Calculated properties

According to r2SCAN meta-GGA, Mg2Cd3SSe4 in R3m (+1.5% biaxial strain in the (0001) plane, other dimensions held) has a mean distance to the nearest neighbour of 2.607 Å, a shortest distance from Mg to its first shell of neighbours of 2.570 Å and a longest distance from Mg to its first shell of neighbours of 2.610 Å. At the BEEF-vdW level, orthorhombic GaAl<sub>2</sub>B<sub>2</sub>Sb<sub>5</sub> in Imm2 (remark: doubtful: it includes the strain energy of another functional's geometry) shows an energy of formation of 0.21 eV/atom. At the r2SCAN meta-GGA level, orthorhombic Sr<sub>2</sub>HfS<sub>4</sub> in Pbam (uniaxial [010] strain of -0.5%) shows an energy relative to the unstrained cell of 0.096 meV/atom and a uniaxial stress, positive in tension of -0.254 GPa. When unstrained Li2O (Fm-3m) is measured, the band gap is 8.0 eV (single crystal). At the DSH level, cubic Li<sub>2</sub>O in Fm-3m (+6.75% shear, axes [001] and [110]) shows a calculated band gap of 8.91 eV. As measured, unstrained CdSe (hexagonal, P63mc) has a band gap of 1.74 eV. At the DD-RSH-CAM level, wurtzite CdSe (-1.5% biaxial strain parallel to (11-20), zero out-of-plane strain) shows a calculated band gap of 1.82 eV. At the optB88-vdW level, tetragonal Li<sub>2</sub>AgSbS<sub>4</sub> in I-42m shows an energy of formation of -0.74 eV/atom. According to r2SCAN meta-GGA, tetragonal Zn<sub>2</sub>PdNi in P4/mmm has an energy of formation of -0.39 eV/atom. At the SevenNet-0 (machine-learned potential) level, CsAuMgTe2 in Cmme (-1.5% biaxial strain in the (010) plane) shows a volume of 38.0 Å³/atom. According to PET-MAD-S 1.6 (machine-learned potential), orthorhombic Mg<sub>2</sub>Pt<sub>3</sub>Zn<sub>3</sub> in Amm2 has an energy of formation of -0.68 eV/atom. At the HSE06 hybrid DFT level, InMoO4F in C2/m shows a calculated band gap of 5.47 eV. According to HSE06 hybrid DFT, rhombohedral BeZn<sub>4</sub>S<sub>3</sub>Te<sub>2</sub> in R3m has a calculated smallest direct gap of 1.430 eV. According to GAM, MgZn3O4 in P-43m has a volume of 12.7 Å³/atom. According to r2SCAN meta-GGA, HfCr5Ga2 in P-4m2 has a lowest optical phonon at the zone centre (negative if imaginary) of 119.8 cm⁻¹. At the LAK level, Mg3ZnO4 in P-6m2 shows a volume of 11.2 Å³/atom. At the r2SCAN meta-GGA level, tetragonal Zn<sub>4</sub>As<sub>2</sub>IBr in I-4 shows a mean electron mass of 0.14 m_e. At the HSE06 hybrid DFT level, Si3GeN4O2 in P1 shows a calculated band gap of 5.83 eV. At the vdW-DF-cx level, orthorhombic SnSiC in Imm2 shows an energy of formation of 0.57 eV/atom. At the rVV10 level, tetragonal Cu<sub>2</sub>CrS<sub>4</sub> in I-42m (remark: doubtful: the gap is so narrow that the bands may be inverted) shows a hole mass (harmonic mean over directions) of 0.762 m_e. According to SCAN+rVV10, rhombohedral MgHgO<sub>2</sub> in R-3m (uniaxial [1-100] strain of +2%) has an energy relative to the unstrained cell of 1.983 meV/atom and a uniaxial stress, positive in tension of 2.681 GPa. According to PET-MAD-S 1.6 (machine-learned potential), tetragonal HfTiPd<sub>2</sub>Cu<sub>2</sub>Al<sub>2</sub> in P-4m2 has a shear modulus (Hill average) of 50.23 GPa, a Young's modulus (Hill average) of 135.2 GPa, an elastic constant C11 of 227.8 GPa, an elastic constant C12 of 81.89 GPa, an elastic constant C13 of 127.0 GPa and an elastic constant C33 of 186.8 GPa. At the DFT (PBEsol) level, Cu2Zn4GeSi in P-6m2 shows a volume of 14.5 Å³/atom. According to DFT (PBEsol), monoclinic Cu<sub>2</sub>Ga<sub>2</sub>SO<sub>3</sub> in Cm has an energy of formation of -1.01 eV/atom. At the DFT (PBEsol) level, hexagonal MgZnO<sub>2</sub> in P-6m2 (under an applied pressure of 4.5 GPa) shows a change in volume of -2.887 %. According to vdW-DF3-opt2, orthorhombic SrAs in Immm (remark: without LO-TO splitting) has a top optical phonon of 239 cm-1. At the DFT (PBEsol) level, tetragonal LiAg<sub>2</sub>SbS<sub>4</sub> in I-4 shows a hole mass (harmonic mean over directions) of 0.414 m_e, a shear modulus (Hill average) of 13.51 GPa, a Young's modulus (Hill average) of 36.94 GPa, an elastic constant C11 of 58.98 GPa and an elastic constant C12 of 44.35 GPa. At the r2SCAN meta-GGA level, rhombohedral Ba<sub>2</sub>LaTaO<sub>6</sub> in R-3 (biaxially strained by -1% in the (0001) plane) shows a lattice constant a of 6.095 Å, a lattice constant c of 14.97 Å, a density of 7.142 g/cm³, a mean distance to the nearest neighbour of 2.175 Å, a shortest distance from O to its first shell of neighbours of 1.997 Å and a longest distance from O to its first shell of neighbours of 1.997 Å. At the rVV10 level, orthorhombic Ti<sub>3</sub>MoSi<sub>2</sub> in Fmm2 (uniaxial [010] strain of +2%) shows a density of states within about 0.2 eV of the Fermi level of 0.817 states/eV per atom, an energy relative to the unstrained cell of 4.928 meV/atom and a uniaxial stress, positive in tension of 5.273 GPa. According to HSE06 hybrid DFT, CaAuAlSi₂ in #119 has an energy of formation of -0.38 eV/atom. Measurements on GeO2 (rutile, P42/mnm) find a band gap of 4.6 eV (single crystal, spectroscopic ellipsometry). At the DFT (PBEsol) level, monoclinic GeO<sub>2</sub> in Cc shows a calculated smallest direct gap of 3.497 eV. At the HSE06 hybrid DFT level, ScAl2 in P63/mmc shows a volume of 18.1 Å³/atom. At the r2SCAN meta-GGA level, tetragonal VTaSi in P4/nmm (constrained to the HfTaSi lattice) shows a calculated band gap of 0.00 eV. According to DFT (PBEsol), tetragonal GaAl<sub>2</sub>N<sub>3</sub> in I-4m2 (biaxially strained by -2% in the (001) plane) has a volume of 10.6 Å³/atom.